Calculated properties

Crystal, Space group, System, Theory, WF [eV], lab value
Sc2Ti3Si4, P21/c, (11-3) surface, r²SCAN+rVV10, 3.86, -
SeSn3Zr5, P63/mcm, (10-12) surface plane, DFT-r2SCAN, 3.58, -
Pt5TaTi2, Ibam, (011) surface plane, DFT-r2SCAN, 4.89, -
KSrBi2, C2/m, (101) surface, DFT-r2SCAN, 2.75, -
Pd3Zn, I4/mmm, (112) surface plane, DFT-r2SCAN, 4.92, -
Ta6Nb, R-3, (14-50) surface, DFT-r2SCAN, 4.81, -
Sc2TaC3, Immm, (103) surface, DFT-r2SCAN, 4.46, -
AlCo2Fe2, R-3m, (11-20) surface plane, DFT-r2SCAN, 4.76, -
LaPtSi, P213, (110) surface, DFT-r2SCAN, 2.66, -
N16Zr15, P-1, (13-1) surface plane, DFT-r2SCAN, 2.19, -
Ag, -, (111) surface plane, r²SCAN+rVV10, 4.51, "work function 4.72 eV (fcc, (111) face, photoelectric measurement)"
LaPd2Al2, P4/nmm, (111) surface, DFT-r2SCAN, 3.66, -
CoGa2Al6, P-62m, "(10-12) surface, no spin", DFT-r2SCAN, 4.23, -
AlNiTa4, P4/nbm, "(332) surface plane, NM calculation", DFT-r2SCAN, 4.26, -
SbTe5, P2/m, (111) surface plane, r²SCAN+rVV10, 4.64, -
Hf3Si2, P4/mbm, (100) surface plane, DFT-PBEsol, 3.82, -